Crystal; Symmetry; System; measured; Method; Remark; Result
orthorhombic Au₂InBSe₄; I222, orthorhombic; -; -; r²SCAN+rVV10; -; "ρ 7.52 g/cm^3; cohesive energy E_c 3.66 eV atom⁻¹"
rock-salt zirconium monosulfide; -; -; -; r²SCAN+rVV10; -; net magnetic moment μ 0.0 Bohr magnetons per atom
rhombohedral Na₂BiRuO₆; R3̄, rhombohedral; -; -; r2SCAN; -; "largest atomic magnetic moment 1.58 Bohr magnetons; net magnetization 0.27 T"
cubic LiPrPb₆; Fm3̄m, cubic; -; -; r2SCAN; 4f moments left out; net magnetic moment μ 0.0 Bohr magnetons per atom
orthorhombic CuPS₃; C222, orthorhombic; -; -; DD-RSH-CAM with spin-orbit coupling; -; calculated DD-RSH-CAM E_g(min. direct) − E_g(fundamental) 0.24 eV
cubic Sc₄Os₇Si₆; Im3̄m, cubic; -; -; r2SCAN; -; volume per atom 15 A^3/atom
CrPt4AuZn4; P4mm; -; -; PBE; -; "ρ 14.39 g/cm^3; decomposition energy ΔE_d (compound minus competing phases) 21 meV/atom; cohesive energy E_c 3.81 eV atom⁻¹; density of states at the Fermi energy 0.35 per eV per atom"
rhombohedral In₄Ga₂Bi₃; R3̄m, rhombohedral; -; -; r2SCAN; -; heat of formation 0.0 eV atom⁻¹
orthorhombic PrMg₅Pt₂; Immm, orthorhombic; -; -; r2SCAN; -; "ρ 6.30 g/cm^3; decomposition energy ΔE_d (compound minus competing phases) 22 meV/atom; density of states at the Fermi energy 0.48 per eV per atom"
cubic perovskite sodium trifluoroberyllate; -; -; -; r2SCAN; -; "ρ 3.41 g/cm^3; cohesive energy E_c 4.66 eV atom⁻¹"
monoclinic NiRuOF₆; Cm, monoclinic; -; -; r²SCAN+U; -; "ρ 3.84 g/cm^3; decomposition energy ΔE_d (compound minus competing phases) 55 meV/atom"
tetragonal RhPdBi₄; P4/mmm, tetragonal; -; -; r2SCAN; -; bulk elastic modulus 52 GPa
monoclinic Ba₂CaPoO₆; C2/m, monoclinic; -; -; r²SCANh; -; "calculated minimum vertical gap between the valence and conduction bands 3.34 eV; calculated band gap in the presence of spin-orbit coupling 3.33 eV; ρ 6.56 g/cm^3; decomposition energy ΔE_d (compound minus competing phases) -79 meV/atom"
tetragonal CdZnB₄S₈; P4̄, tetragonal; -; -; r2SCAN; -; "ρ 3.44 g/cm^3; cohesive energy E_c 4.19 eV atom⁻¹"
alpha-zinc sulfate; -; -; -; evGW0; -; calculated energy gap 8.0 eV
monoclinic YHfNbO₆; Pc, monoclinic; start: r²SCAN; -; G0W0@r²SCAN; -; "G0W0-corrected r2SCAN minimum direct band gap 5.46 eV; offset of the smallest direct gap above the band gap in G0W0 starting from r2SCAN 0.04 eV"
rhombohedral chromium(III) chloride; R3̄c, rhombohedral; -; "CrCl3 (hexagonal): ordered moment 2.7 μB (for Cr, neutron diffraction); CrCl3 (phase not stated): saturation magnetisation 0.388 T (1.5 K)"; r²SCAN+rVV10; -; "largest atomic magnetic moment 2.72 Bohr magnetons; net magnetization 0.43 T; energetic preference for ferromagnetism over the lowest-lying alternative ordering 5 meV per magnetic atom"
orthorhombic RaCa₂Bi₂; Cmc2₁, orthorhombic; -; -; r²SCAN+rVV10; -; heat of formation -1.1 eV atom⁻¹
orthorhombic lead palladium oxide; Imma, orthorhombic; -; -; r2SCAN; -; "shear modulus of elasticity 22 GPa; Young's modulus 60 GPa"
monoclinic Cu₂NiO₃; C2/m, monoclinic; -; -; r2SCAN; -; volume per atom 10 A^3/atom
monoclinic In₂Se₂S; Cm, monoclinic; -; -; DD-RSH-CAM with spin-orbit coupling; -; calculated DD-RSH-CAM E_g(min. direct) − E_g(fundamental) 0.13 eV
HgBO2; P-1; -; -; r²SCAN+rVV10; -; heat of formation -1.7 eV atom⁻¹
tetragonal cesium dichloroiodide; P4/mmm, tetragonal; -; -; HSE06; -; calculated energy gap 2.6 eV
LuAlSe3; Pnma; gap: HSE06, wavelength: 589, thickness: 500; -; an independent-particle absorption spectrum (r²SCAN+rVV10, shifted to HSE06's gap); -; "calculated blueshift of the optical absorption onset from the electronic band gap 0.35 eV; refractive index at 589 nm 2.53; birefringence at a wavelength of 589 nm 0.118"
trigonal Mn₂Co₂RhSb; P3̄m1, trigonal; -; -; r2SCAN; -; heat of formation -0.3 eV atom⁻¹
CsCl-type nickel monoaluminide; -; -; -; PBEsol; -; net magnetic moment μ 0.0 Bohr magnetons per atom
monoclinic Sr₂HfZrO₆; P2₁/c, monoclinic; NSP calculation; -; r2SCAN; -; calculated minimum vertical gap between the valence and conduction bands 4.54 eV
FeOs; Pm-3m; -; -; r2SCAN; -; "largest atomic magnetic moment 2.84 Bohr magnetons; net magnetization 0.00 T; magnitude of the spin polarization at the Fermi level 0.0 %; energetic preference for ferromagnetism over the lowest-lying alternative ordering -125 meV per magnetic atom"
wurtzite CoO; P63mc; -; -; r²SCAN+U; -; "current spin polarization along the optimal direction 0.0 %; maximal altermagnetic spin-splitting energy 0.00 eV; average altermagnetic spin splitting 0.000 eV; energy by which the lowest altermagnetic ordering is favored over its best non-AM competitor -34.0 meV per magnetic atom"
Mn2FeSb2; Pnma; -; -; r2SCAN; -; heat of formation -0.1 eV atom⁻¹
rhombohedral Cu₃TeS₃Cl; R3m, rhombohedral; -; -; PBE; -; net magnetic moment μ 0.0 Bohr magnetons per atom
FeVO4; Pnma; -; FeVO4 (P-1): ordered moment 4.51 μB (for Fe, the largest of three sites, along the ellipse's major axis, at 2 K, by neutron diffraction); r²SCAN+U; -; "largest atomic magnetic moment 3.98 Bohr magnetons; net magnetization 0.00 T; energetic preference for ferromagnetism over the lowest-lying alternative ordering -30.8 meV per magnetic atom"